{"compound": "Ni5Pd3", "space_group": "I4/mmm", "system": "-1% biaxial strain in the (001) plane", "method": "DFT-PBEsol", "theoretical energy gap [eV]": 0.00}
{"compound": "HfNbO4", "space_group": "P21/c", "method": "DFT (LDA)", "volume per atom [Å3/atom]": 11.8}
{"compound": "tetragonal AgGdOSe", "space_group": "I4_1md, no. 109", "method": "DFT-PBEsol", "volume per atom [Å3/atom]": 19.0}
{"compound": "NiAs-type nickel bismuthide", "method": "r2SCAN+SOC", "density of electronic states g(E) within roughly 0.2 eV on either side of the Fermi level [states/eV per atom]": 0.664, "average band velocity magnitude at EF [10⁵ m/s]": 5.328}
{"compound": "monoclinic CdCaSi2O6", "space_group": "C2/c, no. 15", "system": "lattice parameters set to CaZnSi2O6 values", "method": "DFT (r2SCAN)", "theoretical energy gap [eV]": 4.72}
{"compound": "cubic ZnPdBe4", "space_group": "F-43m, no. 216", "method": "PET-OMat-S (machine-learned potential)", "ΔEf [eV atom⁻¹]": -0.33}
{"compound": "vacancy-ordered double perovskite rubidium hexabromostannate(IV)", "system": "(001)-plane biaxial strain: -2.25%, cell clamped out of plane", "method": "DFT (r2SCAN)", "theoretical energy gap [eV]": 1.52}
{"compound": "NiCu2Al", "space_group": "Cmmm", "system": "-1.5% biaxial strain in the (010) plane", "method": "PET-OMat-S (machine-learned potential)", "volume per atom [Å3/atom]": 12.1}
{"compound": "monoclinic ScYN2", "space_group": "Cm, no. 8", "method": "DFT (LDA)", "relative energy vs. C2/m ordering [meV atom⁻¹]": -14.01}
{"compound": "Cd3PbS3Se", "space_group": "P3m1", "method": "PET-MAD-S 1.6 (machine-learned potential)", "remark": "without LO-TO splitting", "top zone-centre optical mode [cm-1]": 291}
{"compound": "orthorhombic NbTa2TiO8", "space_group": "Cmm2, no. 35", "method": "DFT-PBE", "density of electronic states g(E) within roughly 0.4 eV on either side of the Fermi level [states/eV per atom]": 0.435}
{"compound": "tetragonal Zr2CuLaO6", "space_group": "P4/mmm, no. 123", "method": "CHGNet 0.3.0 (machine-learned potential)", "volume per atom [Å3/atom]": 14.2}
{"compound": "rutile vanadium(IV) oxide", "system": "+1% uniaxial strain parallel to [001]", "method": "PET-OMat-S (machine-learned potential)", "remark": "doubtful: it relaxed to a cell whose proportions differ from the given one's by over 8%", "volume per atom [Å3/atom]": 10.3, "measured": "unstrained VO2 (P42/mnm): volume = 9.77 Å³/atom (diffraction)"}
{"compound": "tetragonal Ni6Ca2P5", "space_group": "I4/mmm, no. 139", "system": "-3% uniaxial strain parallel to [001]", "method": "DFT-PBEsol", "average transverse strain [%]": 0.934}
{"compound": "tetragonal SnCdO2", "space_group": "P4mm, no. 99", "method": "DFT (r2SCAN)", "theoretical lowest direct bandgap [eV]": 1.264}
{"compound": "cubic scandium mononitride", "space_group": "Fm-3m, no. 225", "system": "-1% uniaxial strain parallel to [111]", "method": "DFT (LDA)", "unit cell dimension a [Å]": 4.419, "ρ [g/cm³]": 4.538, "average nearest-neighbor distance [Å]": 2.210, "min. N–1NN distance [Å]": 2.210, "distance from nitrogen to the furthest atom in its first coordination sphere [Å]": 2.210, "average transverse strain [%]": 0.198, "measured": "unstrained ScN (B1, Fm-3m): density = 4.21 g/cm³; unstrained ScN (NaCl type, Fm-3m): a = 4.505 Å"}
{"compound": "rhombohedral Sn2CdMgO6", "space_group": "R3, no. 146", "system": "P = 16 GPa", "method": "DFT-PBE", "reciprocal of the direction-averaged inverse hole effective mass [m₀]": 2.229}
{"compound": "monoclinic Ga7InP5As3", "space_group": "Cm, no. 8", "method": "DFT (LDA)", "remark": "doubtful: it includes the strain energy of another functional's geometry", "ΔEf [eV atom⁻¹]": -0.32}
{"compound": "trigonal PbSi5C3Ge3", "space_group": "P3m1, no. 156", "system": "P = 16 GPa", "method": "rev-vdW-DF2", "unit cell dimension a [Å]": 2.985, "lattice constant c [Å]": 21.55, "ρ [g/cm³]": 6.007, "average nearest-neighbor distance [Å]": 2.133, "min. Ge–1NN distance [Å]": 2.357, "distance from germanium to the furthest atom in its first coordination sphere [Å]": 2.580}
{"compound": "wurtzite magnesia", "space_group": "P6_3mc, no. 186", "method": "revPBE", "energy relative to the rock-salt phase [meV atom⁻¹]": 48.80}
{"compound": "monoclinic MoW3Nb4", "space_group": "Pm, no. 6", "system": "-4.5% biaxial strain parallel to (001)", "method": "DFT-PBEsol", "density of electronic states g(E) within roughly 0.2 eV on either side of the Fermi level [states/eV per atom]": 0.561}
{"compound": "hexagonal CuBa2Te3", "space_group": "P-6, no. 174", "method": "DFT-PBEsol", "DOS at the Fermi level [states/eV per atom]": 1.345}
{"compound": "cubic caesium germanium iodide", "space_group": "Pm-3m, no. 221", "system": "lattice parameters set to CsSnI3 values", "method": "PET-OMAD-S (machine-learned potential)", "incompressibility [GPa]": 9}
{"compound": "RbLiSe2", "space_group": "P63/mmc", "method": "PBE+D4", "theoretical lowest direct bandgap [eV]": 1.110}
{"compound": "spinel Sn3N4", "space_group": "Fd-3m", "system": "at 12 GPa", "method": "DFT (LDA)", "volume per atom [Å3/atom]": 12.0}
{"compound": "tetragonal FeMnGe4", "space_group": "I422, no. 97", "system": "+1% biaxial strain parallel to (100)", "method": "PW91", "density of electronic states g(E) within roughly 0.2 eV on either side of the Fermi level [states/eV per atom]": 0.557}
{"compound": "tetragonal CaH2GeO4", "space_group": "I-42d, no. 122", "system": "P = 6 GPa", "method": "DFT-PBEsol", "volume per atom [Å3/atom]": 9.7}
{"compound": "tetragonal Nb2ZrPb3O9", "space_group": "P4/mmm, no. 123", "system": "+1% biaxial strain parallel to (001)", "method": "DFT-PBEsol", "density of electronic states g(E) within roughly 0.4 eV on either side of the Fermi level [states/eV per atom]": 0.306, "energy relative to the unstrained structure [meV atom⁻¹]": 2.855, "average of the two in-plane principal stresses (tension taken as positive) [GPa]": 3.653}
{"compound": "orthorhombic TiHf2N3", "space_group": "Immm, no. 71", "system": "-3% biaxial strain parallel to (010)", "method": "DFT-PBEsol", "distance from titanium to the furthest atom in its first coordination sphere [Å]": 2.232, "ε⊥ (normal to the (010) plane) [%]": 1.190}
{"compound": "monoclinic Sn4Ni3", "space_group": "C2/m, no. 12", "system": "P = 1.5 GPa", "method": "DFT-PBE", "density of electronic states g(E) within roughly 0.2 eV on either side of the Fermi level [states/eV per atom]": 0.429}
{"compound": "FeMn3Zn4", "space_group": "P4/mmm", "method": "DFT-PBEsol", "density of electronic states g(E) within roughly 0.2 eV on either side of the Fermi level [states/eV per atom]": 0.629, "spin polarization around the Fermi energy [%]": -32.44, "maximum spin magnetic moment on a single atom [μ_B]": 2.703}
{"compound": "monoclinic AlGa3As2P2", "space_group": "Cm, no. 8", "method": "SevenNet-0 (machine-learned potential)", "ΔEf [eV atom⁻¹]": -0.45}